First-principles data

1. MgCd4O5 (space group R3m, #160): MACE-MPA-0 (machine-learned potential) mean atomic volume 16.1 Å³/atom
2. AsTe (space group Fm-3m, #225): PET-OMat-S (machine-learned potential) mean atomic volume 26.0 Å³/atom
3. Ti2Nb (space group P-3m1, #164): PET-OMat-S (machine-learned potential) mean atomic volume 17.8 Å³/atom
4. zincblende AlSb: LDA mean atomic volume 28.4 Å³/atom [lab value: volume = 28.86 Å³/atom (diffraction)]